First-principles data

Within GFN1-xTB (tight binding), Al1 As2 Ga3 P2 (Fmm2) is found to have a volume per atom of 22.7 A^3/atom.

IrSn2 (P42/mnm) was studied in HSE12, where its volume per atom equals 24.4 A^3/atom. In the lab, IrSn2 (Fm-3m) shows a volume of 21.22 Å³/atom (diffraction).

Within PET-MAD-S 1.6+D3(BJ) (machine-learned potential), ordered Hg0.5Zn0.5Se (P-4m2) is found to have a volume per atom of 25.6 A^3/atom.

Ag2 As1 Ga1 O4 (P-3m1) was studied in HSE06, where its volume per atom equals 13.1 A^3/atom.

Within SevenNet-0 (machine-learned potential), Ba1 Bi1 Ca1 O6 Ta1 (Cm) is found to have a volume per atom of 15.3 A^3/atom.

Within CHGNet 0.3.0 (machine-learned potential), Ag1 S1 Se1 Y1 (P3m1) (+0.5% biaxial strain parallel to (0001)) is found to have a volume per atom of 25.3 A^3/atom.

Hf1 N1 Nb2 (P4/nmm) (+1% biaxial strain parallel to (001)) was studied in PBEsol, where its volume per atom equals 14.9 A^3/atom.

C1 Nb1 Ti1 (Cm) was studied in r2SCAN, where its volume per atom equals 13.6 A^3/atom.

Ga1 Hf2 Sb3 (P-4m2) (at a pressure of 1.5 GPa) was studied in WC, where its volume per atom equals 21.3 A^3/atom.

ordered AlAs0.4Sb0.6 (R3m) was studied in HSE06, where its volume per atom equals 26.7 A^3/atom.

Within r2SCAN, Br2 I2 In2 Pb1 (C2/m) (+2.4% biaxial strain parallel to (100)) is found to have a volume per atom of 40.0 A^3/atom.

Br1 Rb1 S3 (R3m) was studied in LDA, where its volume per atom equals 29.3 A^3/atom.

cadmium selenide (I4/m) was studied in HSE06, where its volume per atom equals 34.5 A^3/atom. As measured, CdSe (P63mc) has a volume of 28.05 Å³/atom (diffraction).

Pb1 S2 Sn1 (Amm2) was studied in rVV10, where its volume per atom equals 26.1 A^3/atom.

Al3 As1 Sb2 (Pmm2) was studied in r2SCAN, where its volume per atom equals 27.1 A^3/atom.

LuCoH6 (R-3m) (+2.25% biaxial strain in the (0001) plane) was studied in PBEsol, where its volume per atom equals 6.9 A^3/atom.

Be1 Cu1 P1 (P63mc) was studied in r2SCAN, where its volume per atom equals 13.5 A^3/atom.

C1 Mn2 (Pnnm) was studied in PBEsol, where its volume per atom equals 9.3 A^3/atom.

In6 Zr1 (Fm-3m) was studied in r²SCAN+D3(BJ)-ATM, where its volume per atom equals 24.9 A^3/atom.

MoSi2-type Ti2Pd was studied in r2SCAN, where its volume per atom equals 15.9 A^3/atom. As measured, Ti2Pd (I4/mmm) has a volume of 16.00 Å³/atom (diffraction).

Hf2 Mn1 Ru1 (Fm-3m) was studied in LDA, where its volume per atom equals 15.4 A^3/atom.

Within N12, Mo1 Nb1 Ti1 Zn1 (P4mm) (-2% axial strain in the [001] direction) is found to have a volume per atom of 15.7 A^3/atom.

Within r²SCAN+D4, Au1 Ga1 S1 Se1 (R3m) is found to have a volume per atom of 23.8 A^3/atom.

Zn2 Zr1 (P-62m) was studied in SCAN+rVV10, where its volume per atom equals 16.5 A^3/atom. Experiment gives Zn2 Zr1 (Fd-3m) a volume of 16.86 Å³/atom (diffraction).

Ge1 S8 V3 (Immm) was studied in HSE06, where its volume per atom equals 18.3 A^3/atom.

calcium indate (Cmcm) (+0.5% biaxial strain parallel to (100)) was studied in BLYP, where its volume per atom equals 13.9 A^3/atom.

Within LDA, Au1 Pd2 Sc1 (P4/mmm) is found to have a volume per atom of 15.4 A^3/atom.

Within optPBE-vdW, Fe2 Mn1 Ru1 (I4/mmm) is found to have a volume per atom of 11.4 A^3/atom.

Within PET-OMat-S+D3(BJ) (machine-learned potential), ordered Na2.5Li0.5Sb (P4/mmm) is found to have a volume per atom of 24.0 A^3/atom.

rock salt barium telluride (Fm-3m) was studied in LDA, where its volume per atom equals 40.3 A^3/atom. As measured, BaTe (Fm-3m) has a volume of 42.62 Å³/atom (diffraction).

Cd1 F6 Rb2 (Fm-3m) was studied in AM05, where its volume per atom equals 18.9 A^3/atom.

Ba2 Nb1 O6 Ta1 (Fm-3m) was studied in rMS-RPBEl, where its volume per atom equals 14.0 A^3/atom.